Simulation summary

optB86b-vdW predicts that BaPt3Zn2 [P6/mmm] has a formation energy of -0.74 eV/atom.
r2SCAN predicts that tetragonal MgBeO2 [I-42d] has a formation energy of -2.83 eV/atom.
r2SCAN gives hexagonal molybdenum dinitride (MoN2) [P-6m2] a formation energy of -0.40 eV/atom.
r2SCAN predicts that tetragonal BeB2CN4 [I-42m] has a formation energy of -0.89 eV/atom.
In the lab, AlSb (F-43m) shows a formation enthalpy of -50.4 kJ/mol (298 K, tabulated standard enthalpy). HSE06 gives aluminum antimonide (AlSb) a formation energy of -0.29 eV/atom.
r2SCAN gives rhombohedral Ba4YN3 [R-3m] a formation energy of -0.83 eV/atom.
r2SCAN+rVV10 gives orthorhombic PdSiSe [Pca21] a formation energy of -0.48 eV/atom.
r2SCAN predicts that orthorhombic Sc8O5N [Pmmm] has a formation energy of -2.57 eV/atom.
PBEsol gives cubic Rh4Zn3Al [Im-3m] a formation energy of -0.58 eV/atom.
HSE06 predicts that orthorhombic AgInGa2As2S2 [Pmc21] has a formation energy of -0.50 eV/atom.
r2SCAN+rVV10 gives tetragonal ZnSb2 [P43212] a formation energy of 0.02 eV/atom.
r2SCAN gives tetragonal LiAl2PS2 [I-4m2] a formation energy of -1.21 eV/atom.
HSEsol gives BeGe2Si3As2 [P-4m2] a formation energy of -0.13 eV/atom.
rev-vdW-DF2 predicts that rhombohedral PtSe [R-3m] has a formation energy of -0.27 eV/atom.
r2SCAN predicts that monoclinic LiBaYCd3Sb4 [P21/m] has a formation energy of -0.74 eV/atom.
r2SCAN+U predicts that hexagonal Cu3ScGa2O6 [P63/mcm] has a formation energy of -1.94 eV/atom.